First-principles data

When a sheet of Ga2SeS (+2% biaxial strain in its plane) is calculated with GGA-PBEsol, the calculated Eg^dir is 1.670 eV.

When PtHfS4 (P2/m, monoclinic) (+2.4% biaxial strain in the (100) plane, other dimensions held) is calculated with GW (G₀W₀@LDA) (remark: doubtful: the step to a band edge, which was taken from another method's bands, may not hold here), the calculated Eg^dir is 1.666 eV.

When AlGaV2Se8 (C2) (+1.5% biaxial strain in the (001) plane) is calculated with PBE0+D3(BJ)-ATM, the calculated Eg^dir is 1.634 eV.

We ran mBJ on PbHgSe2 (P3m1, trigonal) and found that its calculated Eg^dir is 1.206 eV.

We ran HSE06@PBE on Cs2SeBr6 (Fm-3m) (+2.4% uniaxial strain along [111]) and found that its calculated Eg^dir is 3.118 eV.

When Sn3Ti2S5Se5 (P3m1, trigonal) is calculated with HSE06 hybrid DFT, the calculated Eg^dir is 0.738 eV.

We ran PBE0 on GaYSc2N4 (Pmmm, orthorhombic) (on the lattice of Sc2InGaN4) and found that its calculated Eg^dir is 2.235 eV.

When SnMg4SiO8 (F-43m, cubic) is calculated with GGA-PBEsol, the calculated Eg^dir is 3.138 eV.

When InAl3O6 (R3) is calculated with DFT-LDA, the calculated Eg^dir is 3.961 eV.

In the lab, SnO2 (P42/mnm) shows a band gap of 3.6 eV (bulk). We ran GW (G₀W₀@PBE) on stannic oxide (P42/nmc, tetragonal) and found that its calculated Eg^dir is 1.583 eV.

We ran GFN1-xTB (tight binding) on a freestanding sheet of ZrSSe and found that its calculated Eg^dir is 0.776 eV.

In the lab, GaP0.5As0.5 (alloy, F-43m) shows a smallest direct gap of 2.04 eV (polycrystal, 1e+17 carriers per cm³, 300 K, electroreflectance). We ran HSE06@PBE on CuPt-ordered Ga2PAs (R3m, rhombohedral) (+1.5% uniaxial strain along [11-20]) and found that its calculated Eg^dir is 1.380 eV.

As measured, unstrained LaBr3 (P63/m) has a band gap of 5.3 eV. We ran GGA-PBEsol on hexagonal lanthanum(III) bromide (-2.4% biaxial strain in the (0001) plane) and found that its calculated Eg^dir is 3.284 eV.

When LiRb2SbI6 (Fm-3m, cubic) is calculated with HSE06 hybrid DFT, the calculated Eg^dir is 2.755 eV.

When sodium telluride (Fm-3m, cubic) (+2.4% uniaxial strain along [111]) is calculated with GW (G₀W₀@PBE), the calculated Eg^dir is 3.281 eV.

We ran HSE06 hybrid DFT on Zn2ScAl3O8 (R-3m) (+1.6% biaxial strain in the (0001) plane, other dimensions held) and found that its calculated Eg^dir is 5.260 eV.

When Al5P4As (I-4) (+2.4% uniaxial strain along [001], other dimensions held) is calculated with HSE06@PBE, the calculated Eg^dir is 2.601 eV.

Measurements on SrBrI (Pnma) find an optical gap of 5.7 eV (78 K). We ran rev-vdW-DF2 on SrBrI (P3m1) and found that its calculated Eg^dir is 3.872 eV.

When RbAlPBr (Cc) (+1% biaxial strain in the (100) plane) is calculated with vdW-DF-C09, the calculated Eg^dir is 2.023 eV.

We ran AM05 on Cu3AgO2 (R-3m, rhombohedral) and found that its calculated Eg^dir is 0.766 eV.

We ran HSE06 hybrid DFT on AuAgLi3Cl5 (Imm2, orthorhombic) and found that its calculated Eg^dir is 3.197 eV.

When Sc2Ge2Te5 (P-3m1, trigonal) is calculated with rev-vdW-DF2, the calculated Eg^dir is 0.766 eV.

We ran GW (G₀W₀@PBEsol) on silicon disulfide (P42/nmc, tetragonal) and found that its calculated Eg^dir is 3.173 eV.

We ran DFT-LDA on ScBiAl2O6 (I-42m) (on the lattice of ScLuAl2O6) and found that its calculated Eg^dir is 2.758 eV.

When AuIn2Cl3 (P-3m1, trigonal) (at 1.5 GPa) is calculated with HSEsol, the calculated Eg^dir is 1.748 eV.

When BaNCSCl (P21/m, monoclinic) is calculated with HSE06@PBE, the calculated Eg^dir is 5.357 eV.

We ran HSE06 hybrid DFT on GeSi4 (R3m, rhombohedral) and found that its calculated Eg^dir is 1.982 eV.

When Li3PS2Se2 (Fmm2, orthorhombic) is calculated with GGA-PBEsol, the calculated Eg^dir is 1.773 eV.

When Zr3GeO8 (R-3m, rhombohedral) is calculated with GGA-PBEsol, the calculated Eg^dir is 2.303 eV.

When pyrochlore Zr2Lu2O7 is calculated with DFT-LDA, the calculated Eg^dir is 2.274 eV.

When tetragonal lead titanium oxide (P4mm, tetragonal) (+1.6% uniaxial strain along [001]) is calculated with PBE0, the calculated Eg^dir is 4.584 eV.

Experiment gives GeO2 (P3221) a band gap of 6.6 eV (hexagonal, quartz type). We ran GGA-PBE on hexagonal germanium oxide and found that its calculated Eg^dir is 2.902 eV.